Calculated properties

1. BaZnTe₂O₇ [Ama2], under an applied pressure of 7.5 GPa: r2SCAN V/N 13.1 Å^3/atom; vs measured: BaZnTe2O7 (Ama2) at ambient pressure: volume = 14.12 Å³/atom (296 K, diffraction)
2. YInSc₂Te₂ [P4mm], (001) plane strained biaxially by +1.6%: HSE06 V/N 27.0 Å^3/atom
3. Zn₂In [Cmcm]: vdW-DF3-opt1 V/N 18.3 Å^3/atom
4. Sr₂Ag₂AsPO₈ [Amm2]: PBEsol V/N 14.4 Å^3/atom
5. Sb3Ga2N4As [R3m]: PBEsol V/N 18.3 Å^3/atom
6. TiCd2 [P6/mmm]: optB88-vdW V/N 19.7 Å^3/atom
7. Sc₄PAsBiSb [P2/m]: SOGGA V/N 21.7 Å^3/atom
8. NaCuC₂ [P4/mmm], uniaxial [100] strain of +0.5%: mBEEF V/N 17.4 Å^3/atom
9. Zr₃S₄Se₂ [P31m]: LDA V/N 21.8 Å^3/atom
10. ScIn₄N₅ [I4̄m2]: LDA V/N 14.9 Å^3/atom
11. B₄N₂PAs [P3m1], under an applied pressure of 12 GPa: r2SCAN V/N 8.8 Å^3/atom
12. ThOsH₆ [R3̄m], (101̄0) plane strained biaxially by +1%: PBEsol V/N 8.4 Å^3/atom
13. zinc-blende ZnSe [F-43m], -0.5% uniaxial strain along [110]: r2SCAN V/N 22.7 Å^3/atom; vs measured: unstrained ZnSe (F-43m): volume = 22.76 Å³/atom (diffraction)
14. CdMgSTe [Pmm2], (100) plane strained biaxially by -1.5%: LDA V/N 27.6 Å^3/atom
15. CdZn₅S₃Te₃ [P3m1]: r2SCAN V/N 24.9 Å^3/atom
16. ZrSe₃ (zirconium triselenide) [P2₁/m]: r2SCAN+D3(BJ) V/N 24.0 Å^3/atom; vs measured: volume = 23.89 Å³/atom (diffraction)
17. solid hydrogen peroxide (HO) [P4₁2₁2], under an applied pressure of 4 GPa: r2SCAN+D3(BJ) V/N 6.6 Å^3/atom; vs measured: HO (P41212) at ambient pressure: volume = 8.24 Å³/atom (diffraction)
18. La₂InGa₃Al₄ [Amm2], uniaxial [001] strain of +1.6%: SevenNet-l3i5 (machine-learned potential) V/N 21.7 Å^3/atom
19. Mo₃S₃Se₂Te [P3m1], uniaxial [11̄00] strain of -0.8%: r2SCAN+D3(BJ) V/N 19.8 Å^3/atom
20. Al₂CO (aluminum monoxycarbide) [P4̄m2]: LDA V/N 10.9 Å^3/atom
21. BaGa₂Sn₃ [P6/mmm]: optB88-vdW V/N 30.0 Å^3/atom
22. C49 hafnium digermanide: r2SCAN V/N 17.8 Å^3/atom; vs measured: volume = 18.03 Å³/atom (diffraction)
23. Ta₂V₂CN [Pm]: PBEsol V/N 12.0 Å^3/atom
24. SnTi₃C₂Ge₂ [Pmm2]: r2SCAN (remark: doubtful: it relaxed to a cell whose proportions differ from the given one's by over 8%) V/N 18.5 Å^3/atom
25. In₂Ga₂PNAs₂ [Pm]: PBEsol V/N 21.2 Å^3/atom
26. SbSeO [I4/mmm]: MACE-MPA-0 (machine-learned potential) V/N 20.0 Å^3/atom
27. YAu3B2 [P6/mmm]: PBEsol V/N 15.1 Å^3/atom
28. Ca3AlGaAs4 [C2]: PET-OMat-S (machine-learned potential) V/N 24.8 Å^3/atom
29. Sr₃Mg₂As₄ [C2/m]: r2SCAN V/N 26.6 Å^3/atom
30. InAl₃As₄ [P4̄3m]: PBEsol V/N 24.0 Å^3/atom
31. ScInTe₂ [C2/m]: r2SCAN V/N 30.9 Å^3/atom
32. beta-mercuric sulfide, uniaxial [001] strain of +1%: PBEsol V/N 25.6 Å^3/atom; vs measured: unstrained HgS (F-43m): volume = 25.05 Å³/atom (diffraction)